Computed values

compound, space group, case, lab value, theory, remark, result
Rb₃SO₄F, No. 215, -, -, DFT-PBEsol, -, ν_VRH 0.283; polycrystalline P-wave velocity 3.817 km s⁻¹; transverse elastic wave velocity in the polycrystal 2.099 km s⁻¹; θ_D from elastic constants 258.2 K
Hg₂Pd₃, No. 12, -, -, MACE-MPA-0 (machine-learned potential), without LO-TO splitting, highest phonon wavenumber at q = 0 (without LO–TO splitting) 146 cm⁻¹
palladium dioxide, No. 166, -, -, RPA@r2SCAN, -, heat of formation -0.4 eV per atom
CaRuO4, I41/a, -, -, vdW-DF-cx, -, max. atomic spin moment m_s 0.929 μB
Al8P5Sb3, Pm, +1.5% biaxial strain in the (010) plane, -, B1WC, -, computed bandgap 1.1 eV
InAl₅P₃Sb₃, No. 156, -, -, DFT-r2SCAN, -, minimum optical phonon frequency ω_min at the Γ point (imaginary modes negative) 30.84 cm⁻¹
In2C3N6, C2/m, +3% uniaxial strain along [100], -, evGW0@PBEsol, -, computed bandgap 2.5 eV
B2 VRu, No. 221, -, volume 13.50 Å³/atom (diffraction), DFT-PBEsol, -, volume per atom 13 Å^3/atom
NiSn, No. 194, -, -, HISS, without LO-TO splitting, highest phonon wavenumber at q = 0 (without LO–TO splitting) 274 cm⁻¹
RhPt₂Pd, No. 123, -, -, DFT-r2SCAN, -, volume per atom 15 Å^3/atom
Ti₃AlCN, No. 164, -, "Ti3AlCN (alloy, P63/mmc): resistivity 40 μΩ cm (300 K)", DFT-r2SCAN, -, resistivity ρ at 300 K 49 μΩ-cm
NaSrSb, No. 216, -, -, DFT-PBEsol, -, ν_VRH 0.267; polycrystalline P-wave velocity 3.562 km s⁻¹; transverse elastic wave velocity in the polycrystal 2.007 km s⁻¹; θ_D from elastic constants 201.3 K